With r2SCAN, we obtain for Ga5 Rh1 in I4/mcm, #140 a crystallographic density Dx of 7.49 g cm⁻³, an energy above the lowest-energy combination of other phases of 1 meV/atom, an E_coh of 3.59 eV atom⁻¹ and a DOS(EF) of 0.37 per eV per atom.
Calculations on Mg1 Te2 Zn1 in P-4m2, #115 with r2SCAN+rVV10 yield a crystallographic density Dx of 4.66 g cm⁻³, an energy above the lowest-energy combination of other phases of 21 meV/atom and an E_coh of 2.89 eV atom⁻¹.
With DD-r2SCANH, we obtain for ScAlN2 in Pna21 a DD-r2SCANH minimum direct gap minus fundamental gap of 0.03 eV.
With AMSET without the carriers' screening of phonons (r2SCAN's bands fitted to HSE06's, with spin-orbit coupling), we obtain for Cd1 Mg1 Sb4 in F222, #22 (temperature: 600, bands: hse06, carriers: electrons, doping: 19) a fraction of electron scattering due to polar phonons in the pure crystal at 600 K of 87 %, an inverse electron lifetime due to polar phonons in the impurity-free crystal at 600 K of 27.0 per ps, an electrical conductivity σ calculated with AMSET for 10¹⁹ cm⁻³ electron doping at 600 K of 316 S/cm and a S (AMSET, ne = 10¹⁹ cm⁻³, T = 600 K) of -199 uV/K.
With r2SCAN, we obtain for D019 Co3Pt an incompressibility of 229 GPa.
With r2SCAN, we obtain for Sc3RuC4 in Immm a V/N of 11.5 Å^3/atom. Measurements on it find a volume of 11.51 Å³/atom (293 K, diffraction).
With AMSET (on HSE06's bands), we obtain for Ba3 Bi2 O6 in I4/mmm, #139 a μe in the photodiode of 16.4 cm2/V·s and a μp in the photodiode of 90.7 cm2/V·s.
With derived from AMSET without the carriers' screening of phonons (r2SCAN's bands fitted to HSE06's, with spin-orbit coupling), and from the phonons' Boltzmann equation (r2SCAN), we obtain for LuWB4 in Pbam (temperature: 300) a maximum p-type thermoelectric figure of merit at 600 K (κL scaled from 300 K) of 0.26.
With an optimally tuned hybrid (PBE-based, with a spin-orbit correction), we obtain for Ca2Ga3Si3O12F in P21/m a calculated band gap indirectness (E_dir − Eg) from the optimally tuned hybrid of 0.03 eV.
With r2SCAN+rVV10, we obtain for F7 O1 P1 in P21, #4 a V/N of 13.2 Å^3/atom.
With r2SCAN, of the electrons alone, at long wavelengths, we obtain for Mg1 Pb4 S4 Se1 in P3m1, #156 a birefringence magnitude of 0.231 and a refr. index of 3.104.
With r2SCAN, we obtain for Ge1 Hf3 O8 in I-42m, #121 a heat of formation of -3.30 eV atom⁻¹.
Calculations on Mn4 N5 Zn1 in I4/m, #87 with r2SCAN yield a shear modulus of 130 GPa and a modulus of elasticity of 327 GPa.
Calculations on Mg2PbAs2 in Pnma with r2SCAN+rVV10 yield a crystallographic density Dx of 5.26 g cm⁻³, an energy above the lowest-energy combination of other phases of 71 meV/atom and an E_coh of 3.05 eV atom⁻¹.
With Boltzmann equation in PET-MAD, on a structure that the potential relaxed and DFT didn't, we obtain for Cl1 Cs1 I4 Sr2 in Cmcm, #63 (temperature: 300) a coherence fraction κC/κL at 300 K (MLIP, BTE) of 17.50 %, a fraction of the scattering of heat-carrying phonons arising from four-phonon (4ph) processes at 300 K in a Boltzmann transport calculation with a machine learning interatomic potential (MLIP) of 16.9 %, a MFP below which phonons contribute 50% of κ_lat at 300 K (ML potential, BTE) of 8.1 nm, an a-axis lattice thermal conductivity at 300 K (BTE, machine-learned potential) of 0.75 W/m-K, a κph,b (300 K, MLIP + BTE) of 0.29 W/m-K and a phonon thermal conductivity along the c axis at 300 K from the BTE with an ML potential of 0.46 W/m-K.
With r2SCAN, we obtain for MgTiNi2Bi2 in I-42d an incompressibility of 100 GPa.
With DD-r2SCANH with spin-orbit coupling, we obtain for CuAu-ordered CuAlSe2 a DD-r2SCANH minimum direct gap minus fundamental gap of 0.00 eV.
With r2SCAN, we obtain for B1 Cu2 Ga1 S4 in I-4, #82 a net spin moment of 0.00 μB per atom.
Calculations on SiBAs in Imm2 with r2SCAN yield a shear modulus of 103 GPa and a modulus of elasticity of 240 GPa.
With r2SCAN+rVV10, we obtain for Hg1 Se4 in P3121, #152 a V/N of 26.4 Å^3/atom.
With DD-r2SCANH with spin-orbit coupling, we obtain for Zn(OH)2·H2O in P1, #1 a DD-r2SCANH minimum direct gap minus fundamental gap of 0.01 eV.
With r2SCAN, we obtain for the B12 Cr2 Nd3 W1(111) surface in Cmmm, #65 an E_vac − EF of 3.51 eV.
Calculations on the Nd1 Sc1 Te2(10-14) surface in R-3m, #166 with r2SCAN yield an E_vac − EF of 3.21 eV.
With r2SCAN, we obtain for La4Tl3 in R-3 a shear modulus of 11 GPa and a modulus of elasticity of 30 GPa.